DFT (LDA) predicts that ordered MoS1.5Te0.5 [P3m1] (+1% uniaxial deformation along [11-20], cell otherwise fixed) has a strain energy E_s of 1.252 meV per atom and a stress along the uniaxial loading direction (positive for tension) of 2.110 GPa.
DFT-PBE gives KLi2AuO2 [I4mm] a volume of 14.9 Å³ per atom.
As measured, NiF2 (P42/mnm) has a volume of 11.12 Å³/atom (diffraction). DFT-PBE predicts that rutile NiF2 [P42/mnm] has a volume of 11.6 Å³ per atom.
DFT (LDA) gives MnCrAl2 [Fm-3m] an elastic stiffness constant C12 of 143.6 GPa, an elastic stiffness constant C44 of 125.9 GPa, a maximum local spin moment of 2.145 μ_B, a ν (Hill average) of 0.302, an isotropic aggregate V_P of 7.093 km/s and a transverse acoustic velocity v_T in polycrystalline form of 3.776 km/s.